Computed values

ZnC<sub>12</sub> (P6/mmm, No. 191) (lattice parameters set to LiC<sub>12</sub> values) was studied in GFN1-xTB (tight binding), where its electronic density of states near the Fermi level (within about 0.4 eV) equals 0.162 states/eV per atom.

CoNi<sub>4</sub>Si<sub>10</sub> (R-3m, No. 166) (uniaxial [0001] strain of -1.5%) was studied in rev-vdW-DF2, where its electronic density of states near the Fermi level (within about 0.4 eV) equals 0.240 states/eV per atom.

TiReS<sub>2</sub>Se<sub>2</sub> (Pm, No. 6) was studied in GGA-PBE, where its electronic density of states near the Fermi level (within about 0.4 eV) equals 0.467 states/eV per atom.

HfZrAlN3 (P3m1) (on the lattice of HfZrCrN3) was studied in r2SCAN+rVV10, where its electronic density of states near the Fermi level (within about 0.4 eV) equals 0.181 states/eV per atom.

RuZrMo<sub>4</sub>N<sub>6</sub> (P3m1, No. 156) was studied in LDA, where its electronic density of states near the Fermi level (within about 0.4 eV) equals 0.553 states/eV per atom.

Within GGA-PBE, KYZn6P5 (I4mm) (remark: doubtful) is found to have an electronic density of states near the Fermi level (within about 0.4 eV) of 0.224 states/eV per atom.

Within r²SCAN, HfNbTi<sub>2</sub>O<sub>8</sub> (Cmm2, No. 35) (uniaxial [100] strain of +2%) is found to have an electronic density of states near the Fermi level (within about 0.4 eV) of 0.298 states/eV per atom, a spin polarization near the Fermi level of 68.72 % and a largest on-site spin moment of 0.408 μB.

Within r2SCAN+rVV10, LaAl<sub>2</sub>B (P6<sub>2</sub>22, No. 180) (uniaxial [11-20] strain of +2%) is found to have an electronic density of states near the Fermi level (within about 0.4 eV) of 0.445 states/eV per atom.

Ti3Mo3Al2C4 (P3m1) (-1% biaxial strain in the (10-10) plane) was studied in GGA-PBEsol, where its electronic density of states near the Fermi level (within about 0.4 eV) equals 0.430 states/eV per atom.

Within LDA, InB<sub>5</sub>As<sub>6</sub> (Amm2, No. 38) (at p = 6 GPa) is found to have an electronic density of states near the Fermi level (within about 0.4 eV) of 0.149 states/eV per atom.

Within GGA-PBEsol, Zr3Si3P8 (P-6) (at 10 GPa) is found to have an electronic density of states near the Fermi level (within about 0.4 eV) of 0.403 states/eV per atom.

Within GGA-PBEsol, NbV<sub>3</sub>O<sub>8</sub> (C2/m, No. 12) is found to have an electronic density of states near the Fermi level (within about 0.4 eV) of 0.520 states/eV per atom, a spin polarization near the Fermi level of 83.43 % and a largest on-site spin moment of 1.293 μB.

Within LDA, Ag2Ni3SbO8 (R-3m) (at 4 GPa) is found to have an electronic density of states near the Fermi level (within about 0.4 eV) of 0.456 states/eV per atom, a spin polarization near the Fermi level of 64.76 % and a largest on-site spin moment of 0.737 μB.

Within rev-vdW-DF2, Fe<sub>5</sub>B<sub>2</sub>P (I4/mcm, No. 140) (under biaxial strain of +1.5% in the (001) plane) is found to have an electronic density of states near the Fermi level (within about 0.4 eV) of 0.980 states/eV per atom, a spin polarization near the Fermi level of -39.82 % and a largest on-site spin moment of 1.820 μB. Measurements on unstrained Fe5B2P (tetragonal, I4/mcm) find an ordered moment of 1.73 μB (for Fe, magnetization).

Ti<sub>5</sub>TaAl<sub>2</sub>C<sub>4</sub> (P3m1, No. 156) (under biaxial strain of +1.2% in the (0001) plane) was studied in GGA-PBEsol, where its electronic density of states near the Fermi level (within about 0.4 eV) equals 0.319 states/eV per atom, its E(ε) − E(0) equals 4.268 meV per atom and its direction-averaged in-plane stress σ<sub>ip</sub> (positive for tension) equals 4.706 GPa.

AuAg<sub>9</sub>In<sub>2</sub> (Cmmm, No. 65) (uniaxial [100] strain of +0.8%) was studied in GGA-PBE, where its electronic density of states near the Fermi level (within about 0.4 eV) equals 0.292 states/eV per atom.

Within r2SCAN+D3(BJ), W3ReS4Se4 (P3m1) (+2% biaxial strain in the (0001) plane) is found to have an electronic density of states near the Fermi level (within about 0.4 eV) of 0.237 states/eV per atom, an E(ε) − E(0) of 7.834 meV per atom and a direction-averaged in-plane stress σ<sub>ip</sub> (positive for tension) of 3.425 GPa.

ordered NiSi<sub>0.25</sub>Ge<sub>0.75</sub> (Pmn2<sub>1</sub>, No. 31) (uniaxial [001] strain of -1.5%) was studied in r²SCAN, where its electronic density of states near the Fermi level (within about 0.4 eV) equals 0.281 states/eV per atom and its axial stress under uniaxial loading (tensile positive) equals -1.933 GPa.

Within optB86b-vdW, In<sub>3</sub>N<sub>2</sub>P (P3m1, No. 156) is found to have an electronic density of states near the Fermi level (within about 0.4 eV) of 0.076 states/eV per atom.

WMoAl10 (P312) (-0.5% uniaxial strain along [11-20]) was studied in GGA-PBE, where its electronic density of states near the Fermi level (within about 0.4 eV) equals 0.186 states/eV per atom, its E(ε) − E(0) equals 0.284 meV per atom and its axial stress under uniaxial loading (tensile positive) equals -1.131 GPa.

HfW<sub>2</sub>TiO<sub>8</sub> (P2/m, No. 10) (under biaxial strain of -2.4% in the (001) plane) was studied in GGA-PBE, where its electronic density of states near the Fermi level (within about 0.4 eV) equals 0.490 states/eV per atom.

WTiMo2Te8 (Pmm2) was studied in optB88-vdW, where its electronic density of states near the Fermi level (within about 0.4 eV) equals 0.426 states/eV per atom.

TaWS2Se2 (P3m1) (+0.5% biaxial strain in the (0001) plane) was studied in r²SCAN, where its electronic density of states near the Fermi level (within about 0.4 eV) equals 0.319 states/eV per atom.

ZrWMo<sub>4</sub>N<sub>6</sub> (P3m1, No. 156) was studied in rev-vdW-DF2, where its electronic density of states near the Fermi level (within about 0.4 eV) equals 0.415 states/eV per atom.